Formula	Symmetry	Case	Method	Remark	Result	experiment
Cd2SnO4	Pbam	-	r2SCAN+SOC	The undoped crystal's own electrons and holes change the coefficient by 10 μV/K or more up to 10¹⁸ per cm³ at 900 K, and the second set's often at heavier doping and lower temperature too. Those values hang on the gap, and on giving electrons and holes the same relaxation time. r2SCAN usually makes a gap too narrow. HSE06 gives these bands a gap of 2.05 eV	undoped Seebeck coefficient (a, 900 K) -459 μV/K; undoped Seebeck coefficient (b, 900 K) -588 μV/K; undoped Seebeck coefficient (c, 900 K) -535 μV/K	-
ZnInAlSe4	No. 82	-	r2SCAN+rVV10 and r2SCAN	-	elastic constant (C11) 60.2 GPa; elastic constant (C12) 28.8 GPa; elastic constant (C13) 35.1 GPa; elastic constant (C33) 60.4 GPa; elastic constant (C44) 33.9 GPa; elastic constant (C66) 29.8 GPa	-
Pd5InAs	No. 123	-	r2SCAN+SOC	The undoped crystal's own electrons and holes change the coefficient by 10 μV/K or more up to 10²⁰ per cm³ at 300 K, up to 10²¹ at 600 K and up to 10²¹ at 900 K, and the second set's often at heavier doping and lower temperature too. Those values, of which some even have their sign reversed, hang on the overlap, and on giving electrons and holes the same relaxation time. r2SCAN can close a real gap	undoped conductivity over relaxation time (a, 300 K) 190 ×10¹⁸ per Ω m s; undoped conductivity over relaxation time (a, 600 K) 190 ×10¹⁸ per Ω m s; undoped conductivity over relaxation time (a, 900 K) 200 ×10¹⁸ per Ω m s; undoped conductivity over relaxation time (c, 300 K) 270 ×10¹⁸ per Ω m s; undoped conductivity over relaxation time (c, 600 K) 270 ×10¹⁸ per Ω m s; undoped conductivity over relaxation time (c, 900 K) 280 ×10¹⁸ per Ω m s	-
RbNaTiO3	No. 15	electrons as charge carriers	r2SCAN+SOC	-	highest power factor over relaxation time (300 K) 7.7 ×10¹⁰ W/(m K² s); highest power factor over relaxation time (600 K) 15 ×10¹⁰ W/(m K² s); highest power factor over relaxation time (900 K) 18 ×10¹⁰ W/(m K² s)	-
MgGaF5	No. 19	-	DFT (r2SCAN)	-	vibrational free energy (50 K) 59 meV/atom; vibrational free energy (100 K) 57 meV/atom; vibrational free energy (200 K) 48 meV/atom; vibrational free energy (298 K) 31 meV/atom; vibrational free energy (600 K) -61 meV/atom; vibrational free energy (1000 K) -238 meV/atom	-
Zr2Te	No. 62	temperature: 600 K	DFT (r2SCAN)	-	median free path (heat carriers) 19 nm; median speed (heat carriers) 2.4 km/s; median lifetime (heat carriers) 7.6 ps	-
Hg2CdS3	Cmc21	-	r2SCAN and r2SCAN+rVV10	-	highest polar longitudinal frequency 296 cm-1	-
NaLa2IrO6	P21/c	at 300 K	DFT (r2SCAN)	-	lattice thermal conductivity within one 100 nm grain (a) 2.1 W/(m K); lattice thermal conductivity within one 100 nm grain (b) 2.2 W/(m K); lattice thermal conductivity within one 100 nm grain (c) 2.2 W/(m K)	-
ilmenite NaSbO3	R-3	electrons	r2SCAN+SOC	-	Seebeck coefficient at 300 K (doping 1e+18 per cm³) -381 μV/K; Seebeck coefficient at 300 K (doping 1e+19 per cm³) -193 μV/K; Seebeck coefficient at 300 K (doping 1e+20 per cm³) -59 μV/K	-
Ba3Sb2P	No. 189	-	HSE06+SOC	-	undoped Seebeck coefficient (300 K) -622 μV/K; undoped Seebeck coefficient (600 K) -406 μV/K; undoped Seebeck coefficient (900 K) -339 μV/K	-
C10H12CdN4O4	No. 2	electrons as charge carriers	r2SCAN+SOC	-	Seebeck coefficient at 300 K (doping 1e+18 per cm³) -670 μV/K; Seebeck coefficient at 300 K (doping 1e+19 per cm³) -472 μV/K; Seebeck coefficient at 300 K (doping 1e+20 per cm³) -274 μV/K; Seebeck coefficient at 300 K (doping 1e+21 per cm³) -86 μV/K	-
Ba6Mg7H26	No. 71	electrons as charge carriers	HSE06+SOC	-	Seebeck coefficient at 600 K (doping 1e+18 per cm³) -623 μV/K; Seebeck coefficient at 600 K (doping 1e+19 per cm³) -424 μV/K; Seebeck coefficient at 600 K (doping 1e+20 per cm³) -227 μV/K; Seebeck coefficient at 600 K (doping 1e+21 per cm³) -42 μV/K	-
BiGaO3	No. 99	-	DFT (r2SCAN)	-	largest electrons' part of the Pockels coefficient 1.06 pm/V	-
Cu2InGaO4	No. 164	-	DFT (r2SCAN)	without LO-TO splitting	top optical phonon 740 cm-1	-
Ag3Sn2Ge3P6	I-43m	-	DFT (r2SCAN)	-	mean linear thermal expansion (1000 K) 12.0 ppm/K; mean linear thermal expansion (1300 K) 12.1 ppm/K	-
wurtzite InAs	P63mc	holes	r2SCAN+SOC	The undoped crystal's own electrons and holes change the coefficient by 10 μV/K or more up to 10¹⁸ per cm³ at 300 K, up to 10¹⁹ at 600 K and up to 10¹⁹ at 900 K, and the second set's often at heavier doping and lower temperature too. Those values, of which some even have their sign reversed, hang on the gap, and on giving electrons and holes the same relaxation time. r2SCAN usually makes a gap too narrow. HSE06 gives these bands a gap of 0.36 eV	Seebeck coefficient at 900 K (doping 1e+18 per cm³) -94 μV/K; Seebeck coefficient at 900 K (doping 1e+19 per cm³) 76 μV/K; Seebeck coefficient at 900 K (doping 1e+20 per cm³) 224 μV/K; Seebeck coefficient at 900 K (doping 1e+21 per cm³) 104 μV/K	-
BaCaS2	R-3m	at 300 K	r2SCAN+rVV10	-	median free path (heat carriers) 28 nm; median speed (heat carriers) 2.4 km/s; median lifetime (heat carriers) 12 ps	-
SrBi2SnS6	No. 146	temperature: 300 K	r2SCAN+rVV10	-	median free path (heat carriers) 19 nm; median speed (heat carriers) 1.7 km/s; median lifetime (heat carriers) 10 ps	-
Sr3CaIrO6	R-3c	-	DFT (r2SCAN)	-	zero point swelling 0.72 % of volume; volume at 300 K 14.47 Å³/atom; density at 300 K 6.17 g/cm³; static bulk modulus 113 GPa; bulk modulus at 0 K 110 GPa; bulk modulus at 300 K 107 GPa	-
Y2MgF8	No. 12	holes	HSE06+SOC	The holes are so heavy that they may hop rather than move in bands, which the calculation assumes	Seebeck coefficient at 300 K (doping 1e+18 per cm³) 809 μV/K; Seebeck coefficient at 300 K (doping 1e+19 per cm³) 610 μV/K; Seebeck coefficient at 300 K (doping 1e+20 per cm³) 412 μV/K; Seebeck coefficient at 300 K (doping 1e+21 per cm³) 211 μV/K	-
chalcopyrite-type ZnSiP2	-	Si 2p3/2 core electrons	hybrid DFT (HSE06)	-	binding energy from the valence band top 99.70 eV	-
Li2ZnSnS4	Pc	-	DFT (r2SCAN)	-	strongest infrared line 345 cm-1; strongest infrared line's intensity 328 km/mol; total infrared intensity 2547 km/mol; highest polar longitudinal frequency 421 cm-1	-
RhSF	P3m1	-	r2SCAN and r2SCAN+rVV10	-	largest Pockels coefficient 5.66 pm/V; largest n3r 169 pm/V; largest n3r over the permittivity along the field 18.6 pm/V	-
Ba2LaInO5	No. 36	holes	r2SCAN+SOC	-	Seebeck coefficient at 900 K (doping 1e+18 per cm³) 804 μV/K; Seebeck coefficient at 900 K (doping 1e+19 per cm³) 606 μV/K; Seebeck coefficient at 900 K (doping 1e+20 per cm³) 408 μV/K; Seebeck coefficient at 900 K (doping 1e+21 per cm³) 213 μV/K	-
NiSiF6	No. 148	temperature: 600 K	r2SCAN+U	-	lattice thermal conductivity (a) 4.0 W/(m K); lattice thermal conductivity (b) 4.0 W/(m K); lattice thermal conductivity (c) 5.3 W/(m K)	-
TlBi2	No. 191	-	PBEsol+SOC	-	resistivity at 300 K (a) 49 μΩ cm; resistivity at 300 K (c) 40 μΩ cm	resistivity 103.7 μΩ cm (hexagonal AlB2-type, ceramic, 300 K, four-probe resistivity)
BaNi(SeO4)2	No. 148	temperature: 300 K	r2SCAN+U	-	lattice thermal conductivity within one 100 nm grain (a) 2.5 W/(m K); lattice thermal conductivity within one 100 nm grain (b) 2.5 W/(m K); lattice thermal conductivity within one 100 nm grain (c) 1.5 W/(m K)	-
inverse spinel NiAl2O4	No. 91	-	r2SCAN+U	-	rms displacement along one axis at 298 K (Ni) 0.057 Å; rms displacement along one axis at 298 K (Al) 0.056 Å; rms displacement along one axis at 298 K (O) 0.062 Å	-
Cd2Sn2AsP3	C2	-	r2SCAN+rVV10	without LO-TO splitting	top optical phonon 342 cm-1	-
CuGaCl4	No. 112	-	DFT (r2SCAN)	without LO-TO splitting	top optical phonon 384 cm-1	-
SrZnZr2N4	Cmcm	-	DFT (r2SCAN)	-	rms displacement at 298 K (Sr, a) 0.066 Å; rms displacement at 298 K (Sr, b) 0.066 Å; rms displacement at 298 K (Sr, c) 0.099 Å; rms displacement at 298 K (Zn, a) 0.066 Å; rms displacement at 298 K (Zn, b) 0.068 Å; rms displacement at 298 K (Zn, c) 0.058 Å	-
hcp Re	No. 194	temperature: 600 K	DFT (r2SCAN)	-	cubic forces at classical thermal displacements percent of harmonic 17; four phonon percent of heat carrying phonons scattering 26; tunnelling percent of conductivity 0.00	-